When Pd3Au7 (space group P-6) is calculated with r2SCAN, the volume is 16.7 Å³/atom.
We ran r2SCAN on Ta2W2Co2PbSn (space group I4/mmm) and found that its volume is 18.0 Å³/atom.
When NiCu2Ga5 (space group R-3m) is calculated with r2SCAN, the volume is 14.8 Å³/atom.
When CaRhO3 (space group Pbam) is calculated with r2SCAN, the volume is 11.3 Å³/atom.
We ran r2SCAN on Pt2MnAl (space group I4/mmm) and found that its volume is 14.5 Å³/atom.
When Y16Si11Te (space group P-4) is calculated with r2SCAN, the volume is 24.5 Å³/atom.
We ran r2SCAN on VSeS (space group R3m) and found that its volume is 19.6 Å³/atom.
We ran HSE06 on barium yttrium oxide (space group Pnma) and found that its volume is 15.5 Å³/atom.
We ran PBEsol on ZrTa2SnC2 (space group R-3m) and found that its volume is 15.0 Å³/atom.
When NdUO4 (space group I41/amd) is calculated with r2SCAN, the volume is 13.4 Å³/atom.
We ran r2SCAN+rVV10 on Mg27Te17Se6S4 (space group F-43m) and found that its volume is 29.9 Å³/atom.
We ran r2SCAN on Ti3CuC2 MAX phase and found that its volume is 12.0 Å³/atom.
When Ba9Nb10O30 (space group P-1) is calculated with r2SCAN, the volume is 13.9 Å³/atom.
We ran r2SCAN on HgCd2ZnO4 (space group Pmn21) and found that its volume is 15.3 Å³/atom.
When CuAl3P2Se2 (space group P-4m2) is calculated with r2SCAN, the volume is 21.0 Å³/atom.
We ran r2SCAN+D4 on CuPt2Se6 (space group P-31m) and found that its volume is 19.9 Å³/atom.
When Ni5FeO6 (space group C2/m) is calculated with r2SCAN+U, the volume is 9.3 Å³/atom.
We ran r2SCAN+U on hafnium tungstate (space group P-3m1) and found that its volume is 16.7 Å³/atom.
We ran r2SCAN+rVV10 on K2PdSe2 (space group C2/m) and found that its volume is 28.2 Å³/atom.
When Cs2PbZnO4 (space group Pca2_1) (treated as non-magnetic) is calculated with r2SCAN, the volume is 20.3 Å³/atom.
Experiment gives Ca3(PO4)2 (R-3m) a volume of 11.42 Å³/atom (diffraction). We ran r2SCAN on tricalcium phosphate (space group P2_1/c) and found that its volume is 13.0 Å³/atom.
We ran r2SCAN+rVV10 on Zr3C2 (space group R-3m) and found that its volume is 15.8 Å³/atom.
When Zn4GaAlAs2Se4 (space group Pm) is calculated with r2SCAN, the volume is 22.8 Å³/atom.
We ran r2SCAN on CoSc5Nb6O24 (space group P-1) and found that its volume is 11.5 Å³/atom.
We ran r2SCAN on ordered Cd0.5Zn0.5SnO3 (space group R3) and found that its volume is 11.9 Å³/atom.
When SnMoO4F2 (space group P-1) is calculated with r2SCAN+rVV10, the volume is 12.4 Å³/atom.
When chalcopyrite-type CuPN2 is calculated with HSE06, the volume is 9.6 Å³/atom.
We ran r2SCAN+D4 on ZnPTeO5F (space group P2_1) and found that its volume is 12.2 Å³/atom.
We ran r2SCAN+rVV10 on GaAsO3 (space group C2/c) and found that its volume is 12.5 Å³/atom.
When Al2Mo3N6 (space group P6_3/mcm) is calculated with r2SCAN, the volume is 9.7 Å³/atom.
As measured, Ba7SiO4(BO3)3Br (P63mc) has a volume of 16.14 Å³/atom (296 K, diffraction). When Ba7SiO4(BO3)3Br (space group P6_3mc) is calculated with r2SCAN+rVV10, the volume is 16.4 Å³/atom.
When CaSc7In8HTe16 (space group Cm) (treated as non-magnetic) is calculated with r2SCAN+rVV10, the volume is 30.1 Å³/atom.